First-principles data

r2SCANh run on Na₂Ga₂GeS₆ (space group Fdd2, no. 43) finished: calculated Eg = 3.93 eV [experiment: band gap = 3.29 eV (orthorhombic)]
r2SCAN+DMFT at 600 K, paramagnetic run on rocksalt NiO, structure from r2SCAN with a Hubbard U correction finished: calculated Eg = 5.00 eV [experiment: band gap = 4.3 eV (rocksalt (cubic))]
GGA-PBEsol run on Ba2GdInTe5 (space group Cmc21) finished: average volume per atom = 35.1 Å³/atom [experiment: volume = 35.32 Å³/atom (153 K, diffraction)]
RPBE run on monoclinic K₃YF₆ finished: lattice parameter a = 6.564 Å, unit-cell edge length b = 6.785 Å, c = 11.461 Å, β = 124.50 ° [experiment: a = 6.338, b = 6.543 Å (single crystal, single-crystal X-ray diffraction, on the paper's own axes)]
RPBE run on orthorhombic Al₂W₃O₁₂ (remark: the highest polar mode's) finished: Γ-point TO mode frequency = 999 cm⁻¹
optB86b-vdW run on PrNi₅ (space group P6/mmm, no. 191) (remark: 4f moments left out) finished: m_spin(Ni) = 0.36 μB
BLYP run on BeAl₆O₁₀ (space group P2₁/c, no. 14) finished: E_f = -3.17 eV per atom [experiment: BeAl6O10 (phase not stated): formation enthalpy = -1344.9 kcal/mol, or -3.4306 eV/atom (298 K)]
BEEF-vdW run on CeRh3 (space group Pm-3m) finished: lattice parameter a = 4.091 Å [experiment: a = 4.023 Å (diffraction)]
GGA-PBEsol run on triclinic Ag₂Mo₂O₇ finished: high-frequency dielectric constant = 6.59
r2SCAN0 run on Pb₃Bi₂S₆ (space group Cmcm, no. 63) (remark: it relaxed far from the starting structure) finished: lattice parameter a = 4.096 Å, unit-cell edge length b = 13.476 Å, c = 20.788 Å [experiment: a = 4.09, b = 13.58, c = 20.51 Å (diffraction, on the paper's own axes)]
HSE06 hybrid DFT run on strontiofluorite (SrF₂) finished: polycrystalline shear modulus G = 34.5 GPa, isotropic Young's modulus = 88.8 GPa, isotropic transverse contraction ratio = 0.287, stiffness matrix element C11 = 124 GPa, stiffness matrix element C12 = 42.6 GPa, stiffness matrix element C13 = 42.6 GPa [experiment: shear modulus = 34.9 GPa (260 K, Hill average of single-crystal elastic constants), Young's modulus = 88 GPa (298 K), Poisson's ratio = 0.29 (cubic, 293 K, polycrystal average from single-crystal data), C11 = 124 GPa (single crystal), C12 = 45 GPa]
r2SCAN+rVV10 run on rhombohedral BiI₃ finished: average volume per atom = 42.9 Å³/atom [experiment: volume = 42.23 Å³/atom (diffraction)]
DFT-LDA run on NaCl-type LaS finished: lattice parameter a = 5.768 Å [experiment: a = 5.84 Å (rock-salt)]
PBE0 run on Cs₂TeI₆ (space group Fm-3m, no. 225) finished: lattice parameter a = 11.970 Å [experiment: a = 11.72 Å (cubic)]
vdW-DF3-opt2 run on BaSn₅ (space group P6/mmm, no. 191) finished: E_f = -0.35 eV per atom
r2SCAN meta-GGA run on hexagonal Ti₅Si₃ finished: atomisation energy per atom = 5.47 eV per atom
r2SCAN0 run on K₄Nb₂S₁₁ (space group Pca2₁, no. 29), structure from r2SCAN with the rVV10 vdW correction finished: calculated smallest direct band-gap energy Eg,dir = 3.18 eV
rev-vdW-DF2 run on CsCl-type CsAu finished: calculated Eg = 1.00 eV [experiment: optical gap = 2.6 eV (optical absorption)]
rVV10 run on Nd2Te3 (space group Pnma) finished: E_f = -1.43 eV per atom [experiment: Nd2Te3 (phase not stated): formation enthalpy = -190 kcal/mol (298 K)]
B3LYP run on NaAl₁₁O₁₇ (space group P6₃/mmc, no. 194) finished: E_f = -3.32 eV per atom
r2SCAN+D3 run on rock-salt VN (space group Fm-3m) finished: E_f = -1.27 eV per atom [experiment: formation enthalpy = -217.1 kJ/mol (combustion calorimetry)]
vdW-DF2 run on higher manganese silicide Mn₁₅Si₂₆ finished: calculated Eg = 0.00 eV [experiment: band gap = 0.7 eV (single crystal, thermal gap, extrapolated to 0 K, corrected for MnSi precipitates, resistivity vs temperature)]
DFT-LDA run on Li₂In₂GeS₆ (space group Cc, no. 9) finished: average volume per atom = 21.3 Å³/atom [experiment: volume = 22.29 Å³/atom (296 K, diffraction)]
MS2 run on Nb₂CAs MAX phase finished: bulk modulus B0 = 219 GPa [experiment: bulk modulus = 224 GPa (MAX phase)]